Simulation summary

Task: estimate the DFT-PBEsol result for ferroelectric NaNO2.
Answer: V/N 13.4 Å^3/atom
Experimentally, NaNO2 (Imm2) has a volume of 13.83 Å³/atom (diffraction).

Task: estimate the DFT-r2SCAN result for YF3 [Pm-3m].
Answer: V/N 20.5 Å^3/atom
In the lab, YF3 (Pnma) shows a volume of 11.95 Å³/atom (diffraction).

Task: estimate the DFT-PBE result for orthorhombic CoPtPdNi [Cmmm].
Answer: mass density 12.94 g cm⁻³, average distance from each atom to its closest neighbor 2.567 angstrom, a-axis length 7.505 angstrom, b 10.67 angstrom, unit cell dimension c 2.686 angstrom and mean bond length between the Co site and its 12 nearest neighbours 2.648 angstrom

Q: What does DFT-PBE give for SrNi2C2 [Fddd]?
A: The largest single-site spin moment (m_max) is 0.000 Bohr magnetons.